DFT results

wurtzite LiCl
functional: DFT-PBE
volume: 20.9 Å³/atom
measured: LiCl (Fm-3m): volume 17.00 Å³/atom (diffraction)

InSbNAs (space group P3m1, trigonal)
functional: PET-OMat-S (machine-learned potential)
ΔH$_{f}$: 0.35 eV per atom

LaAlO$_{3}$ (space group P3m1, trigonal)
functional: DFT-PBE
crystal density: 5.145 g/cm3
average nearest-neighbor distance: 2.039 Å
cell parameter a: 3.538 Å
c-axis length: 6.367 Å
mean distance between the aluminum site and the 4 closest atoms: 1.980 Å
measured: LaAlO3 (pseudocubic perovskite, R-3c): density 6.51 g/cm³ (single crystal, 298 K)

La$_{3}$FeAl$_{2}$O$_{9}$ (space group P4/mmm, tetragonal), -3% biaxial strain parallel to (001)
functional: DFT-PBEsol
volume: 10.4 Å³/atom

CsCl-type AlPd, under uniaxial strain of -0.8% in the [110] direction
functional: MEAM (force field)
volume: 13.2 Å³/atom

Zn$_{2}$SSe (space group P4/nmm, tetragonal)
functional: optB86b-vdW
density of states within about 0.2 eV of the Fermi energy: 0.264 states/eV per atom

ReSSe, sheet, lattice fixed to that of WSSe
functional: PET-OMat-S (machine-learned potential)
remark: without LO-TO splitting
ω$_{max}$(Γ): 369 cm⁻¹

ScTa2Fe (space group P4/mmm)
functional: r2SCAN+rVV10
magnetic moment: 0.33 μB/atom

orthorhombic YCrO$_{3}$, -1% biaxial strain parallel to (100)
functional: DFT-PBE
remark: not the ground state
volume: 11.0 Å³/atom

Sc$_{3}$GaN$_{4}$ (space group Pm$\bar{3}$m, cubic), lattice fixed to that of Sc$_{3}$InN$_{4}$
functional: DFT-PBE
modulus of rigidity (Hill average): 114.3 GPa
Hill Young's modulus E$_{H}$: 272.0 GPa
stiffness matrix element C11: 251.6 GPa
stiffness matrix element C12: 93.76 GPa
stiffness matrix element C44: 146.4 GPa
ν$_{VRH}$: 0.190

K$_{2}$AgBi (space group Cmcm, orthorhombic), under uniaxial strain of +1.5% in the [100] direction
functional: PET-OMAD-S (machine-learned potential)
energy relative to the unstrained structure: 0.757 meV/atom
applied uniaxial stress (σ > 0 for tension): 0.453 GPa

ScInN2 (space group R-3m)
functional: PET-MAD-S 1.6 (machine-learned potential)
ΔH$_{f}$: -1.08 eV per atom

L21 TiRu$_{2}$Al
functional: DFT-PBE
volume: 14.2 Å³/atom

Hg$_{4}$ZnSe$_{5}$ (space group R3m, rhombohedral), -0.5% biaxial strain parallel to (0001)
functional: DFT-PBEsol
energy relative to the unstrained structure: 0.401 meV/atom
avg. in-plane stress (+ = tension): -0.422 GPa

La$_{2}$NiTiO$_{6}$ (space group P4/mmm, tetragonal)
functional: PET-OMat-S (machine-learned potential)
stiffness matrix element C11: 328.6 GPa
stiffness matrix element C12: 92.30 GPa
stiffness matrix element C13: 100.7 GPa
stiffness matrix element C33: 282.1 GPa
stiffness matrix element C44: -41.23 GPa

anti-K2NiF4-type Ca$_{4}$Sb$_{2}$O
functional: DFT-PBEsol
lowest optical phonon frequency at Γ (imaginary shown as negative): 75.35 cm⁻¹